Relaxed structures from a DFT study of Sc on Bi's site in Bi2Te3 (R-3m)

They can include metastable forms and reference structures, such as a clean host or a free molecule. Learned potentials proposed many of the starting structures, and made any amorphous part.

A periodic cell (Bi19ScTe30), relaxed in r2SCAN+rVV10:
50
Lattice="-10.9873 3.8061 0 -2.1975 6.3435 -10.4599 -2.1975 -8.8809 -10.4599" pbc="T T T"
Bi -13.186 0.004 -18.861
Bi -8.781 0 -18.876
Te -10.994 -1.281 -17.127
Te -6.61 -1.3 -17.119
Te -13.193 2.523 -17.142
Te -13.174 -2.503 -14.255
Te -8.773 -2.493 -14.269
Te -4.361 -2.479 -14.276
Te -6.574 1.325 -14.26
Te -10.956 1.299 -14.22
Te -13.162 5.116 -14.23
Te -8.79 5.1 -14.226
Bi -10.983 -3.792 -12.502
Bi -6.581 -3.796 -12.549
Bi -13.173 -0.005 -12.526
Bi -8.802 0.025 -12.531
Bi -4.396 0.029 -12.514
Bi -6.595 3.815 -12.476
Bi -10.971 3.861 -12.481
Bi -13.186 7.631 -12.485
Te -2.211 -8.872 -10.463
Te -8.784 -5.068 -10.476
Te -10.986 -1.261 -10.472
Te -4.409 -4.97 -10.418
Te -6.489 -1.333 -10.412
Te -2.29 -1.285 -10.368
Te -8.782 2.539 -10.434
Te -4.399 2.531 -10.44
Te -10.993 6.344 -10.44
Te -6.598 6.337 -10.447
Sc -4.4 -2.55 -8.613
Bi -2.203 -6.335 -8.419
Bi -8.757 -2.542 -8.419
Bi -6.585 1.229 -8.37
Bi -2.23 1.23 -8.357
Bi -11.024 1.257 -8.393
Bi -8.792 5.051 -8.388
Bi -4.397 5.055 -8.387
Te -6.459 -3.762 -6.849
Te -2.36 -3.757 -6.823
Te -4.415 -0.201 -6.759
Te -8.822 -0.051 -6.65
Te -11.008 3.76 -6.631
Te -6.608 3.751 -6.64
Te -2.205 3.78 -6.648
Te -2.191 -1.235 -3.798
Te -8.774 2.572 -3.786
Te -4.382 2.556 -3.825
Bi -2.208 1.264 -2.075
Bi -6.59 1.295 -2.034

A periodic cell (Bi19ScTe30, charge +2), relaxed in r2SCAN+rVV10:
50
Lattice="-10.9873 3.8061 0 -2.1975 6.3435 -10.4599 -2.1975 -8.8809 -10.4599" pbc="T T T"
Te -4.429 -2.544 -20.88
Bi -8.716 -0.082 -18.943
Bi -13.183 0.009 -18.848
Te -6.676 -1.423 -17.099
Te -10.947 -1.214 -17.106
Te -13.244 2.546 -17.13
Te -13.152 -2.516 -14.281
Te -4.398 -2.473 -14.303
Te -10.918 1.328 -14.267
Te -13.21 5.14 -14.261
Te -8.802 -2.511 -14.243
Te -6.638 1.217 -14.059
Bi -13.236 0.036 -12.675
Bi -10.953 3.901 -12.555
Bi -10.985 -3.835 -12.491
Bi -6.601 -3.833 -12.546
Bi -8.892 -0.025 -12.486
Bi -4.381 0.018 -12.45
Bi -6.537 3.846 -12.519
Bi -13.166 7.611 -12.484
Te -8.768 -5.07 -10.456
Te -4.373 -4.956 -10.484
Te -4.393 2.526 -10.455
Te -6.562 -1.317 -10.423
Te -13.168 2.522 -10.401
Te -8.847 2.558 -10.365
Te -6.599 6.324 -10.429
Te -10.956 6.359 -10.445
Te -11.054 -1.307 -10.313
Sc -4.374 -2.337 -8.843
Bi -8.966 -2.438 -8.523
Bi -10.871 1.428 -8.455
Bi -2.354 -6.474 -8.409
Bi -2.189 1.277 -8.37
Bi -4.4 4.981 -8.358
Bi -6.552 1.251 -8.346
Bi -8.765 5.129 -8.325
Te -5.816 -3.863 -6.796
Te -4.37 -0.15 -6.804
Te -3.01 -3.883 -6.71
Te -8.815 -0.024 -6.668
Te -6.61 3.746 -6.602
Te -10.997 3.802 -6.611
Te -2.187 3.773 -6.62
Te -6.562 -1.224 -3.801
Te -2.169 -1.242 -3.796
Te -4.368 2.549 -3.833
Te -8.769 2.573 -3.785
Bi -2.191 1.305 -2.087
Bi -6.589 1.296 -2.028

A periodic cell (Bi37ScTe57), relaxed in r2SCAN+rVV10:
95
Lattice="-4.3949 10.1496 -10.4599 -15.3822 3.8061 0 -4.3949 12.687 10.4599" pbc="T T T"
Bi -17.593 12.681 -8.431
Bi -13.195 12.682 -8.438
Bi -8.802 12.686 -8.437
Te -13.173 15.218 -6.754
Te -4.396 7.606 -6.733
Te -15.378 11.416 -6.736
Te -10.985 11.418 -6.736
Te -6.595 11.414 -6.736
Te -17.579 15.223 -6.739
Te -8.786 15.22 -6.731
Te -13.183 17.762 -3.761
Te -10.987 6.359 -3.721
Te -6.588 6.358 -3.719
Te -17.579 10.165 -3.72
Te -13.18 10.168 -3.717
Te -8.784 10.164 -3.721
Te -4.393 10.17 -3.732
Te -15.374 13.971 -3.71
Te -10.964 13.961 -3.701
Te -6.586 13.974 -3.719
Te -17.577 17.776 -3.707
Te -8.778 17.771 -3.712
Bi -13.177 5.082 -2.03
Bi -8.782 5.086 -2.019
Bi -4.383 5.09 -2.017
Bi -15.366 8.886 -2.025
Bi -10.974 8.892 -2.018
Bi -6.581 8.895 -2.037
Bi -17.559 12.697 -2.041
Bi -13.166 12.692 -2.001
Bi -8.777 12.703 -2.022
Bi -19.767 16.518 -2.035
Bi -15.365 16.509 -2.007
Bi -10.97 16.513 -2.01
Bi -6.576 16.509 -2.007
Bi -17.573 20.32 -2.01
Bi -13.174 20.302 -2.024
Bi -8.783 20.312 -2.023
Te -0.002 0.004 0.005
Te -10.987 3.809 0
Te -6.591 3.82 0.002
Te -2.197 3.823 0.005
Te -13.184 7.615 -0.005
Te -8.783 7.618 0.001
Te -15.384 11.425 -0.007
Te -10.97 11.418 0.005
Te -13.178 15.222 0.014
Te -8.786 15.219 0.013
Te -19.775 19.031 0.013
Te -15.386 19.039 0.018
Te -10.988 19.03 0.012
Te -21.977 22.839 0.007
Te -17.581 22.835 0.01
Te -13.19 22.833 0.005
Te -4.399 7.733 0.058
Te -6.496 11.357 0.064
Te -17.662 15.181 0.061
Sc -4.405 10.143 1.818
Bi -15.397 6.342 2.027
Bi -10.997 6.339 2.019
Bi -6.59 6.365 2.041
Bi -13.198 10.149 2.02
Bi -8.769 10.135 2.046
Bi -17.606 10.178 2.031
Bi -15.421 13.941 2.047
Bi -10.999 13.943 2.039
Bi -13.208 17.747 2.035
Bi -8.802 17.746 2.036
Bi -19.791 21.557 2.037
Bi -15.398 21.557 2.041
Bi -11.004 21.558 2.031
Bi -6.58 13.92 2.053
Bi -17.613 17.738 2.057
Te -6.45 8.953 3.625
Te -17.743 12.775 3.581
Te -19.775 16.299 3.592
Te -15.395 8.891 3.71
Te -10.989 8.882 3.708
Te -13.195 12.675 3.73
Te -8.788 12.674 3.742
Te -15.389 16.479 3.741
Te -10.992 16.484 3.733
Te -6.59 16.472 3.735
Te -17.586 20.288 3.739
Te -13.187 20.285 3.732
Te -15.385 11.431 6.748
Te -10.985 11.432 6.747
Te -6.597 11.444 6.746
Te -17.586 15.228 6.738
Te -13.185 15.235 6.746
Te -19.782 19.034 6.736
Te -8.794 15.266 6.76
Bi -15.378 13.967 8.438
Bi -10.983 13.968 8.452
Bi -6.578 13.973 8.45

A periodic cell (Bi37ScTe57), relaxed in r2SCAN+rVV10:
95
Lattice="-4.3949 10.1496 -10.4599 -15.3822 3.8061 0 -4.3949 12.687 10.4599" pbc="T T T"
Te -4.396 10.153 -10.454
Bi -17.583 12.687 -8.41
Bi -13.188 12.696 -8.413
Bi -8.795 12.695 -8.417
Te -4.398 7.613 -6.697
Te -15.383 11.424 -6.693
Te -10.989 11.423 -6.7
Te -6.597 11.426 -6.698
Te -17.58 15.233 -6.698
Te -13.174 15.241 -6.7
Te -8.789 15.235 -6.693
Te -10.982 6.346 -3.758
Te -6.589 6.352 -3.752
Te -17.574 10.158 -3.757
Te -13.177 10.155 -3.754
Te -8.782 10.154 -3.755
Te -4.389 10.159 -3.767
Te -15.372 13.96 -3.751
Te -6.584 13.961 -3.753
Te -17.574 17.764 -3.75
Te -8.792 17.763 -3.753
Te -10.964 13.95 -3.742
Te -13.188 17.755 -3.74
Bi -17.565 12.694 -2.054
Bi -13.183 5.077 -2.046
Bi -8.789 5.078 -2.033
Bi -4.389 5.077 -2.04
Bi -15.373 8.878 -2.04
Bi -10.983 8.884 -2.033
Bi -6.589 8.89 -2.05
Bi -13.176 12.683 -2.016
Bi -8.789 12.698 -2.042
Bi -19.77 16.508 -2.048
Bi -15.362 16.506 -2.039
Bi -10.974 16.498 -2.014
Bi -6.59 16.507 -2.03
Bi -17.582 20.312 -2.032
Bi -13.185 20.308 -2.03
Bi -8.789 20.304 -2.041
Te -10.987 3.81 0.005
Te -6.59 3.818 0.003
Te -2.199 3.818 0.005
Te -13.183 7.615 0
Te -8.785 7.617 0
Te -15.38 11.422 -0.005
Te -10.974 11.42 0.004
Te -13.188 15.225 0.01
Te -8.787 15.218 0.013
Te -19.779 19.034 0.008
Te -15.388 19.029 0.008
Te -10.988 19.03 0.011
Te -21.976 22.839 0.006
Te -17.582 22.839 0.008
Te -13.189 22.839 0.011
Te -4.394 7.729 0.06
Te -6.496 11.367 0.065
Te -17.669 15.175 0.063
Sc -4.397 10.151 1.831
Bi -10.987 6.349 2.043
Bi -15.39 6.351 2.047
Bi -13.186 10.153 2.045
Bi -13.198 17.757 2.049
Bi -8.795 17.753 2.049
Bi -10.996 21.567 2.049
Bi -6.581 6.378 2.055
Bi -8.757 10.143 2.061
Bi -17.596 10.183 2.053
Bi -15.417 13.949 2.058
Bi -6.576 13.926 2.062
Bi -10.994 13.95 2.053
Bi -17.605 17.739 2.059
Bi -19.785 21.562 2.053
Bi -15.393 21.56 2.051
Te -6.443 8.97 3.619
Te -17.735 12.778 3.618
Te -19.778 16.316 3.62
Te -15.392 8.898 3.757
Te -10.98 8.889 3.759
Te -13.2 12.689 3.764
Te -8.79 12.685 3.774
Te -15.392 16.489 3.771
Te -10.993 16.493 3.768
Te -6.594 16.48 3.764
Te -17.59 20.29 3.767
Te -13.19 20.3 3.769
Te -15.387 11.422 6.703
Te -10.985 11.424 6.71
Te -6.595 11.42 6.705
Te -17.584 15.223 6.697
Te -13.181 15.224 6.707
Te -8.789 15.25 6.723
Te -19.778 19.024 6.703
Bi -15.386 13.961 8.417
Bi -10.992 13.963 8.439
Bi -6.583 13.958 8.434

A periodic cell (Bi19ScTe30), relaxed in HSE06:
50
Lattice="-10.9873 3.8061 0 -2.1975 6.3435 -10.4599 -2.1975 -8.8809 -10.4599" pbc="T T T"
Bi -13.186 -0.006 -18.865
Bi -8.773 0 -18.881
Te -10.987 -1.286 -17.168
Te -13.202 2.517 -17.193
Te -6.606 -1.295 -17.145
Te -4.364 -2.484 -14.252
Te -13.176 -2.495 -14.224
Te -8.764 -2.495 -14.23
Te -10.968 1.284 -14.163
Te -6.568 1.32 -14.223
Te -13.157 5.117 -14.179
Te -8.802 5.107 -14.183
Bi -10.985 -3.792 -12.499
Bi -6.575 -3.787 -12.534
Bi -13.187 -0.005 -12.515
Bi -8.801 0.027 -12.528
Bi -4.396 0.019 -12.506
Bi -6.599 3.819 -12.472
Bi -10.967 3.861 -12.476
Bi -13.184 7.64 -12.479
Te -2.208 -8.873 -10.463
Te -8.786 -5.066 -10.475
Te -10.986 -1.261 -10.476
Te -6.598 6.337 -10.451
Te -4.408 -4.964 -10.412
Te -6.489 -1.333 -10.407
Te -2.287 -1.286 -10.369
Te -8.783 2.539 -10.438
Te -4.399 2.532 -10.443
Te -10.994 6.34 -10.449
Sc -4.395 -2.545 -8.637
Bi -2.209 -6.331 -8.427
Bi -8.75 -2.543 -8.42
Bi -6.583 1.221 -8.377
Bi -2.229 1.222 -8.364
Bi -11.031 1.254 -8.4
Bi -8.795 5.047 -8.397
Bi -4.394 5.059 -8.39
Te -6.447 -3.763 -6.895
Te -2.369 -3.76 -6.859
Te -4.414 -0.204 -6.792
Te -8.823 -0.051 -6.684
Te -6.61 3.749 -6.677
Te -11.009 3.755 -6.664
Te -2.209 3.776 -6.677
Te -2.186 -1.224 -3.763
Te -8.773 2.572 -3.759
Te -4.379 2.573 -3.783
Bi -2.207 1.265 -2.071
Bi -6.591 1.304 -2.026

A periodic cell (Bi19ScTe30, charge +2), relaxed in HSE06:
50
Lattice="-10.9873 3.8061 0 -2.1975 6.3435 -10.4599 -2.1975 -8.8809 -10.4599" pbc="T T T"
Te -4.426 -2.539 -20.88
Bi -8.706 -0.092 -18.951
Bi -13.183 0.002 -18.855
Te -13.264 2.536 -17.173
Te -6.675 -1.416 -17.12
Te -10.937 -1.218 -17.146
Te -13.157 -2.516 -14.257
Te -4.391 -2.478 -14.277
Te -8.797 -2.509 -14.211
Te -10.936 1.312 -14.208
Te -13.197 5.145 -14.204
Te -8.762 5.132 -14.213
Te -6.631 1.23 -14.054
Bi -13.255 0.029 -12.664
Bi -10.948 3.901 -12.556
Bi -10.986 -3.838 -12.491
Bi -6.594 -3.829 -12.533
Bi -8.878 -0.019 -12.494
Bi -6.537 3.847 -12.516
Bi -13.167 7.619 -12.476
Bi -4.39 0.017 -12.446
Te -8.768 -5.069 -10.456
Te -4.37 -4.959 -10.474
Te -4.395 2.524 -10.457
Te -10.958 6.358 -10.454
Te -6.558 -1.318 -10.421
Te -13.166 2.522 -10.404
Te -8.855 2.557 -10.366
Te -6.601 6.329 -10.43
Te -11.047 -1.308 -10.31
Sc -4.37 -2.35 -8.861
Bi -8.989 -2.425 -8.535
Bi -10.845 1.454 -8.471
Bi -2.364 -6.486 -8.422
Bi -6.546 1.247 -8.355
Bi -2.194 1.27 -8.372
Bi -4.398 4.984 -8.357
Bi -8.763 5.126 -8.332
Te -5.789 -3.886 -6.821
Te -4.38 -0.165 -6.836
Te -3.036 -3.915 -6.743
Te -8.807 -0.014 -6.7
Te -6.613 3.742 -6.63
Te -10.993 3.812 -6.634
Te -2.187 3.77 -6.645
Te -8.776 2.576 -3.761
Te -4.362 2.564 -3.799
Te -2.176 -1.227 -3.744
Bi -2.192 1.318 -2.081
Bi -6.591 1.31 -2.025

A periodic cell (Bi19ScTe30), relaxed in DD-RSH-CAM:
50
Lattice="-10.9873 3.8061 0 -2.1975 6.3435 -10.4599 -2.1975 -8.8809 -10.4599" pbc="T T T"
Bi -13.187 -0.006 -18.855
Bi -8.775 -0.002 -18.872
Te -13.204 2.515 -17.167
Te -10.988 -1.289 -17.139
Te -6.608 -1.298 -17.115
Te -13.173 -2.494 -14.252
Te -8.76 -2.491 -14.258
Te -4.362 -2.48 -14.282
Te -6.566 1.326 -14.253
Te -10.967 1.286 -14.187
Te -13.153 5.118 -14.204
Te -8.8 5.111 -14.209
Bi -10.983 -3.792 -12.51
Bi -6.573 -3.789 -12.545
Bi -13.186 -0.006 -12.527
Bi -8.797 0.028 -12.539
Bi -4.396 0.019 -12.517
Bi -6.598 3.819 -12.483
Bi -10.966 3.859 -12.485
Bi -13.183 7.639 -12.49
Te -2.209 -8.872 -10.463
Te -8.785 -5.065 -10.474
Te -10.984 -1.26 -10.476
Te -6.598 6.336 -10.45
Te -4.408 -4.96 -10.409
Te -6.488 -1.335 -10.406
Te -2.29 -1.286 -10.366
Te -8.783 2.539 -10.435
Te -4.399 2.531 -10.442
Te -10.995 6.34 -10.448
Sc -4.397 -2.544 -8.627
Bi -2.211 -6.331 -8.417
Bi -8.751 -2.542 -8.411
Bi -6.585 1.221 -8.366
Bi -2.229 1.224 -8.352
Bi -11.031 1.254 -8.388
Bi -8.796 5.048 -8.386
Bi -4.397 5.059 -8.38
Te -6.444 -3.765 -6.874
Te -2.378 -3.758 -6.837
Te -4.415 -0.214 -6.768
Te -8.826 -0.055 -6.653
Te -6.613 3.745 -6.648
Te -11.01 3.752 -6.634
Te -2.211 3.774 -6.648
Te -2.186 -1.222 -3.792
Te -8.771 2.575 -3.787
Te -4.376 2.575 -3.813
Bi -2.206 1.267 -2.081
Bi -6.589 1.304 -2.037

A periodic cell (Bi19ScTe30, charge +2), relaxed in DD-RSH-CAM:
50
Lattice="-10.9873 3.8061 0 -2.1975 6.3435 -10.4599 -2.1975 -8.8809 -10.4599" pbc="T T T"
Te -4.427 -2.54 -20.88
Bi -8.713 -0.088 -18.944
Bi -13.184 0.002 -18.845
Te -6.677 -1.415 -17.098
Te -10.939 -1.221 -17.117
Te -13.257 2.536 -17.145
Te -13.153 -2.512 -14.287
Te -4.393 -2.474 -14.307
Te -8.794 -2.505 -14.238
Te -10.933 1.317 -14.236
Te -13.199 5.146 -14.232
Te -6.632 1.221 -14.06
Bi -13.252 0.03 -12.677
Bi -10.945 3.899 -12.566
Bi -10.984 -3.834 -12.501
Bi -6.593 -3.828 -12.544
Bi -8.884 -0.021 -12.497
Bi -4.385 0.014 -12.453
Bi -6.538 3.846 -12.526
Bi -13.167 7.62 -12.488
Te -8.77 -5.07 -10.458
Te -4.371 -4.951 -10.47
Te -4.394 2.525 -10.457
Te -10.958 6.357 -10.453
Te -6.557 -1.316 -10.424
Te -13.167 2.523 -10.404
Te -8.854 2.557 -10.364
Te -6.6 6.327 -10.43
Te -11.049 -1.311 -10.308
Sc -4.372 -2.346 -8.853
Bi -8.968 -2.435 -8.52
Bi -10.867 1.438 -8.454
Bi -2.359 -6.48 -8.41
Bi -2.194 1.27 -8.361
Bi -6.55 1.246 -8.346
Bi -4.401 4.984 -8.346
Bi -8.766 5.124 -8.322
Te -5.801 -3.881 -6.813
Te -4.38 -0.174 -6.812
Te -3.027 -3.904 -6.726
Te -8.813 -0.021 -6.674
Te -6.617 3.737 -6.602
Te -10.996 3.804 -6.606
Te -2.189 3.768 -6.616
Te -6.562 -1.205 -3.783
Te -2.169 -1.223 -3.776
Te -8.772 2.58 -3.786
Te -4.359 2.565 -3.827
Bi -2.189 1.319 -2.091
Bi -6.589 1.309 -2.035
